First-principles data

When Zr (Fm-3m) is calculated with PBE, the volume per atom is 23.2 A^3/atom. Experimentally, Zr (Im-3m) has a volume of 23.72 Å³/atom (diffraction). We ran SevenNet-l3i5 (machine-learned potential) on Al2Ba (Fd-3m) and found that its volume per atom is 26.2 A^3/atom. We ran LDA on Nb2Se5 (I4/mmm) and found that its volume per atom is 38.4 A^3/atom. We ran PBEsol on Si5Sn7 (P3m1) (at 1 GPa) and found that its volume per atom is 27.5 A^3/atom. We ran PBEsol on Co5Pd2 (C2/m) (-1.5% biaxial strain in the (100) plane) and found that its volume per atom is 11.5 A^3/atom. We ran LDA on GeSi4C5 (R3m) (at 0.5 GPa) and found that its volume per atom is 11.1 A^3/atom. When open-framework Si (Si24) is calculated with PBE, the volume per atom is 22.1 A^3/atom. Measurements on Si (Fd-3m) find a volume of 20.02 Å³/atom (diffraction). When fluorite-type PtGa2 (Fm-3m) (+0.8% biaxial strain in the (001) plane) is calculated with vdW-DF-cx, the volume per atom is 17.9 A^3/atom. As measured, unstrained PtGa2 (Fm-3m) has a volume of 17.21 Å³/atom (diffraction). We ran PBE on GeSi2Sn (Cm) (-0.5% biaxial strain in the (001) plane) and found that its volume per atom is 25.0 A^3/atom. We ran PBE on rock-salt SrO (Fm-3m) and found that its volume per atom is 17.7 A^3/atom. In the lab, it shows a volume of 17.19 Å³/atom (298 K, diffraction). We ran revPBE on BaTiO3 (Amm2) (at 4 GPa) and found that its volume per atom is 13.3 A^3/atom. In experiments on BaTiO3 (Amm2) at ambient pressure, the volume is 12.87 Å³/atom (diffraction). When Al2C4Mo3Nb3 (P-3m1) is calculated with LAK, the volume per atom is 13.3 A^3/atom. When C6Si5Ta (P3m1) is calculated with PBEsol, the volume per atom is 10.9 A^3/atom. We ran PBE+rVV10L on zinc blende NNb and found that its volume per atom is 13.7 A^3/atom. In the lab, NNb (Fm-3m) shows a volume of 10.52 Å³/atom (diffraction). When MgO3Zn2 (P3m1) (+1.5% biaxial strain in the (0001) plane) is calculated with rigid-ion Morse (force field), the volume per atom is 11.8 A^3/atom. When CSiSnTi (R3m) is calculated with rev-vdW-DF2, the volume per atom is 16.3 A^3/atom. When Co2RuSi6 (P-3m1) is calculated with r2SCAN, the volume per atom is 13.3 A^3/atom. We ran SevenNet-l3i5 (machine-learned potential) on AuIn2Sb3 (P-3m1) and found that its volume per atom is 28.0 A^3/atom. When BaCoNiO5Sr (Pmmm) is calculated with PET-OMat-S (machine-learned potential), the volume per atom is 13.5 A^3/atom. When CsCl-type BrRb is calculated with PET-MAD-S 1.6 (machine-learned potential), the volume per atom is 35.5 A^3/atom. Experiment gives BrRb (Fm-3m) a volume of 40.65 Å³/atom (diffraction). When B3Ga2P5 (Imm2) (+2.4% uniaxial strain along [001]) is calculated with PET-OMAD-S+D3(BJ) (machine-learned potential), the volume per atom is 14.3 A^3/atom. When CrO6S (P4mm) is calculated with PET-OMAD-S (machine-learned potential), the volume per atom is 13.2 A^3/atom. We ran PET-OMat-S+D3(BJ) (machine-learned potential) on Ge3Ru4Si (R3) (+1% biaxial strain in the (0001) plane) and found that its volume per atom is 14.0 A^3/atom. When O4TiV (Pmn21) is calculated with CHGNet 0.3.0 (machine-learned potential), the volume per atom is 11.6 A^3/atom. When In3GaSe4 (P3m1) (-1% uniaxial strain along [0001]) is calculated with PET-OMAD-S+D3(BJ) (machine-learned potential), the volume per atom is 26.1 A^3/atom. We ran r2SCAN on Mo2N (R-3m) and found that its volume per atom is 12.0 A^3/atom. In experiments on Mo2N (I41/amd), the volume is 11.76 Å³/atom (diffraction). We ran r2SCAN on Mg3PbS4 (R3m) and found that its volume per atom is 25.2 A^3/atom. When NbO10Ta3 (Pm) (at 5 GPa) is calculated with PBEsol, the volume per atom is 13.5 A^3/atom. We ran PBE on Co2Ge (Pnma) and found that its volume per atom is 11.6 A^3/atom. When Al2AsGa2P3 (Pm) (+2.4% uniaxial strain along [100]) is calculated with PET-MAD-S 1.6 (machine-learned potential), the volume per atom is 21.2 A^3/atom. When Cr3Si-type AlMo3 (-2.4% biaxial strain in the (001) plane) is calculated with PBEsol, the volume per atom is 14.4 A^3/atom. When MgCdS2 (R3m) is calculated with PET-OMat-S (machine-learned potential), the volume per atom is 24.6 A^3/atom.